[r²SCAN] Ga3InN2O3 (No. 186): formation energy = -1.36 eV per atom
[r²SCAN] YMnO3 (P63cm): density = 5.16 g/cm³, cohesive energy = 6.21 eV/atom [experiment: density = 5.14 g/cm³ (hexagonal, single crystal)]
[PBE] Al2Pt3 (No. 62): bulk modulus = 190 GPa
[PBE] BeGeNa2O4 (No. 82): formation energy = -2.00 eV per atom
[PBE] PtV2 (No. 189): formation energy = -0.20 eV per atom
[r²SCAN] CuHfPt (No. 129): formation energy = -0.75 eV per atom
[r²SCAN] BaF6Pu (No. 5) (remark: the magnetic order is undecided): largest atomic moment = 3.57 μB, magnetisation = 0.40 T
[r²SCAN] Ba2Br2Cu3O4 (No. 139): volume = 20.7 Å³ per atom [experiment: volume = 20.31 Å³/atom (diffraction)]
[HSE06] CdF2·2H2O (C2/m): calculated least direct gap = 6.07 eV
[HSE06] H4N2Sr2 (No. 44): calculated least direct gap = 3.53 eV
[r2SCAN+rVV10] AgGdGe (No. 189): density = 9.00 g/cm³, energy above competing phases = -59 meV/atom, cohesive energy = 4.53 eV/atom, states at Fermi level = 0.11 per eV per atom
[r²SCAN] CoFeO2(OH)2 (P-1): formation energy = -1.28 eV per atom
[r²SCAN] CdIrNa2O4 (No. 12): volume = 11.9 Å³ per atom
[r²SCAN] Mn2Ta Laves phase: largest atomic moment = 2.76 μB, magnetisation = 0.00 T, size of the spin polarisation at Fermi level = 0.0 %, lead of parallel spins over the best other order = -90 meV per magnetic atom
[r2SCAN+rVV10] Li3HoBr6 (C2/m): density = 4.36 g/cm³, energy above competing phases = 4 meV/atom
[PBE] BrClF2Sr2 (No. 51): volume = 21.6 Å³ per atom